DFT results

[r²SCAN] Al2Ba2KF11 in I4/mmm, tetragonal: ρ = 3.85 g/cm^3, E_compound − E_competing phases = 16 meV per atom, cohesive energy = 5.29 eV per atom
[r2SCAN+rVV10] Sr2SnO4 in Pbam: ρ = 5.80 g/cm^3, E_compound − E_competing phases = 36 meV per atom, cohesive energy = 5.36 eV per atom
[r²SCAN] Zn3Sc2Ge in Pmc21, orthorhombic: ρ = 5.76 g/cm^3, E_compound − E_competing phases = 29 meV per atom, cohesive energy = 3.27 eV per atom, density of states at the Fermi energy = 0.17 per eV per atom
[r²SCAN] Sn3Ce4O4 in Amm2, orthorhombic: ρ = 6.63 g/cm^3, E_compound − E_competing phases = 40 meV per atom, cohesive energy = 5.84 eV per atom, density of states at the Fermi energy = 0.51 per eV per atom
[r²SCAN] ordered In0.5Al0.5O in Pna21, orthorhombic: ρ = 4.99 g/cm^3, E_compound − E_competing phases = 202 meV per atom, cohesive energy = 5.17 eV per atom
[r²SCAN] ordered Ba0.2Sr0.8O in C2/m, monoclinic: ρ = 5.24 g/cm^3, E_compound − E_competing phases = 17 meV per atom, cohesive energy = 5.26 eV per atom
[r²SCAN] Ti3Zn3O in Fd-3m: ρ = 6.38 g/cm^3, E_compound − E_competing phases = -14 meV per atom, cohesive energy = 4.08 eV per atom, density of states at the Fermi energy = 0.63 per eV per atom
[r²SCAN] LiNbO3-type TiMgO3: ρ = 3.93 g/cm^3, E_compound − E_competing phases = 21 meV per atom, cohesive energy = 6.20 eV per atom; vs expt.: TiMgO3 (hexagonal, R-3): density = 3.91 g/cm³
[r²SCAN] Zr7Pd3 in P4/mmm: ρ = 7.84 g/cm^3, E_compound − E_competing phases = 6 meV per atom, cohesive energy = 5.65 eV per atom, density of states at the Fermi energy = 0.67 per eV per atom; vs expt.: Zr0.7Pd0.3 (alloy, amorphous): density = 7.86 g/cm³
[r²SCAN] fcc Ga: ρ = 6.49 g/cm^3, cohesive energy = 2.70 eV per atom, density of states at the Fermi energy = 0.40 per eV per atom; vs expt.: Ga (Cmce): cohesive energy = 277 kJ/mol (atomisation enthalpy); Ga (orthorhombic, Cmce): density = 5.904 g/cm³
[r2SCAN+rVV10] zincblende MgS: ρ = 2.08 g/cm^3, cohesive energy = 4.09 eV per atom; vs expt.: MgS (Fm-3m): density = 2.66 g/cm³ (calculated from X-ray cell), cohesive energy = 4.04 eV per atom (with the zero-point energy taken out)
[r²SCAN] Al3Ag7 in Pmmn, orthorhombic: ρ = 8.40 g/cm^3, E_compound − E_competing phases = 17 meV per atom, cohesive energy = 3.13 eV per atom, density of states at the Fermi energy = 0.27 per eV per atom
[r²SCAN] Mo3K2Se18 in P21, monoclinic: ρ = 4.58 g/cm^3, E_compound − E_competing phases = 22 meV per atom, cohesive energy = 3.27 eV per atom
[r2SCAN+rVV10] VCu3S4 in I-42m, tetragonal: ρ = 4.38 g/cm^3, E_compound − E_competing phases = 76 meV per atom, cohesive energy = 4.33 eV per atom; vs expt.: VCu3S4 (sulvanite, P-43m): density = 4 g/cm³
[r²SCAN] SnCu2BaS4 in P3121, trigonal: ρ = 4.58 g/cm^3, E_compound − E_competing phases = -14 meV per atom, cohesive energy = 4.08 eV per atom; vs expt.: SnCu2BaS4 (trigonal, P31): density = 4.582 g/cm³ (X-ray density from lattice parameters)
[r2SCAN+rVV10] Hf5O2 in C2/c, monoclinic: ρ = 13.55 g/cm^3, E_compound − E_competing phases = 15 meV per atom, cohesive energy = 7.28 eV per atom, density of states at the Fermi energy = 0.26 per eV per atom